compound	symmetry	system	functional	remark	result	observed
ZnIn₂SiO₆	#148	-	HSE06	-	calculated largest gap near E_F 3.431 eV; calculated E_gap (HOMO-LUMO) 3.431 eV	-
Hg₃Zn₃SeS₃Te₂	#8	-	Stillinger-Weber (force field)	-	isotropic shear modulus μ (Hill approximation) 25.70 GPa; VRH-averaged elastic modulus E 68.54 GPa; maximum zone-centre vibrational frequency of the computational cell 415.2 cm^-1; mixing enthalpy with respect to Cm Hg₃Zn₃Se₄Te₂ and Cm Hg₃Zn₃S₄Te₂ 0.232 meV/atom; ν_VRH 0.334; aggregate compressional wave velocity V_P 3.942 km s⁻¹	-
TaTi₃Co₁₂	#71	-	PET-OMat-S (machine-learned potential)	-	cell volume per atom 11.8 Å³/atom	-
Ca2Pd4InSb3	P-4m2	neutral In-on-Sb antisite (4-fold site), 30-atom cell	BEEF-vdW	-	electronic density of states near the Fermi level (within about 0.4 eV) 0.493 states/eV per atom	-
Hg2STe	I-42d	neutral Te-on-Hg antisite, 32-atom cell	LDA	doubtful: the moment doesn't fit the electron count, so bands are partly filled on this k-mesh	calculated E_gap (HOMO-LUMO) 0.000 eV	-
Zr₄N	#221	C-for-N substitution (C_{N}), 1 out of 8	OFR2	-	electronic density of states near the Fermi level (within about 0.4 eV) 0.875 states/eV per atom	-
Cu₂HgSiS₃Se	#8	-	PBEsol	-	cell volume per atom 19.5 Å³/atom	-
Zr3CoSi2	Pnma	(100) surface, 10.5 Å film	r2SCAN	-	electronic density of states near the Fermi level (within about 0.2 eV) 0.625 states/eV per atom	-
Al₂BPAs₂	#156	-	LDA	-	average electron effective mass 0.17 mₑ	-
Mg₃YCu₈	#8	Ni-for-Cu substitution (Ni_{Cu}) (site 1 of 4), 1 out of 24	PET-OMat-S (machine-learned potential)	-	ΔE_sub -0.17 eV	-
VPd(100) surface	#62	13.8 Å thick film	PBEsol	doubtful	electron work function 4.64 eV	-
Mo4AlGeC2	P-6m2	-	r2SCAN	-	electronic density of states near the Fermi level (within about 0.4 eV) 0.565 states/eV per atom	-
Ca4PBr5	C2/m	Sb substituting for P, 1 in 4	BLYP+D3	-	calculated largest gap near E_F 1.984 eV; calculated E_gap (HOMO-LUMO) 1.984 eV	-
Fe₆ZrGe₄(0001) surface	#166	13.1 Å thick film	r2SCAN	not the ground state	average distance from each atom to its closest neighbor 2.545 Å; z_max − z_min of the slab's atomic positions 12.41 Å; closest atom–atom distance 2.485 Å	-
2H-SnS2	P-3m1	sheet, 2 layers	HSE06@PBE	-	calculated lowest direct bandgap 2.630 eV	bulk SnS2 (CdI2 type (C6), P-3m1): smallest direct gap = 2.88 eV (direct transition, optical absorption)
AlB2-type TiB₂	#191	-	r2SCAN	-	unit-cell edge length a 3.025 Å; lattice constant c 3.223 Å; density 4.519 g/cm³; average distance from each atom to its closest neighbor 1.956 Å; closest atom–atom distance 1.746 Å	a = 3.03, c = 3.23 Å, density = 4.52 g/cm³ (AlB2 type, X-ray density)
Y3MoC3	Cmcm	neutral Y-on-Mo antisite, 28-atom cell	HSE06	-	electronic density of states near the Fermi level (within about 0.4 eV) 0.270 states/eV per atom	-
KOsOCl4	C2/m	sheet, 2 layers	HSE06+D3(BJ)	doubtful	DOS spin polarization near E_F -64.17 %; max. atomic spin moment m_s 0.224 Bohr magnetons	-
TaW₃Se₈	#44	neutral W-on-Se antisite defect (W_{Se}) (site 1 of 4), supercell size: 24 atoms	GFN1-xTB (tight binding)	-	electronic density of states near the Fermi level (within about 0.4 eV) 0.208 states/eV per atom	-
Hf₂Ti₄In₂C(101) surface	#139	19.6 Å thick film	LDA	-	electronic density of states near the Fermi level (within about 0.2 eV) 1.100 states/eV per atom	-
Nb5Si3	P63/mcm	Sb substituting for Nb (8-fold site), 1 in 20	AM05	doubtful: it includes the strain energy of another functional's geometry	ΔE_sub 3.31 eV	-
IrCo₇	#225	Cu-for-Co substitution (Cu_{Co}) (next to 12 Co), 1 out of 28	HSE03	-	electronic density of states near the Fermi level (within about 0.4 eV) 0.284 states/eV per atom; DOS spin polarization near E_F -43.64 %; net spin magnetisation per cell 57.71 Bohr magnetons; max. atomic spin moment m_s 2.101 Bohr magnetons	-
CoTeI	#11	atomically thin sheet, 1L	rev-vdW-DF2	-	E_f -0.22 eV atom⁻¹	-
ZrAu₂	-	(100)-oriented film, around 7 angstroms thick, outermost gold swapped out for copper	r2SCAN	doubtful	electron work function 3.73 eV	-